[PET-MAD-S 1.6 (machine-learned potential)] Al₄Ga₂PdLa [#123]: arithmetic mean of the Voigt and Reuss shear moduli = 55.38 GPa, E_VRH = 136.5 GPa, elastic stiffness constant C11 = 163.0 GPa, elastic stiffness constant C12 = 27.76 GPa, elastic stiffness constant C13 = 57.85 GPa, elastic stiffness constant C33 = 154.9 GPa
[PET-OMAD-S (machine-learned potential)] HgAgCuSiTe₄ [#82]: bulk modulus B = 49 GPa
[r²SCAN] Al3P2As [I-4m2], +1% biaxial strain in the (001) plane: cell volume per atom = 21.5 Å³/atom
[r2SCAN+D3(BJ)] hexagonal GaTe [P63/mmc], -1.2% uniaxial strain along [1-100] (remark: without LO-TO splitting): maximum zone-center phonon frequency (no LO-TO splitting) = 290 cm-1; vs observed: GaTe (P63/mmc): highest zone-centre phonon 287.1 cm⁻¹ (film, micro-Raman)
[PET-OMAD-S (machine-learned potential)] MgCd3S2Te2 [Pm]: cell volume per atom = 28.7 Å³/atom
[HSE] Mn₃Al₂Zr [#123]: bulk modulus B = 82 GPa
[r²SCAN] AuRh₂Co [#119]: cell volume per atom = 14.2 Å³/atom
[r²SCAN] ZnCuSr₂O₄ [#123], +2% biaxial (001) strain at constant perpendicular cell length: lowest zone-center optical phonon frequency (negative if imaginary) = 16.86 cm-1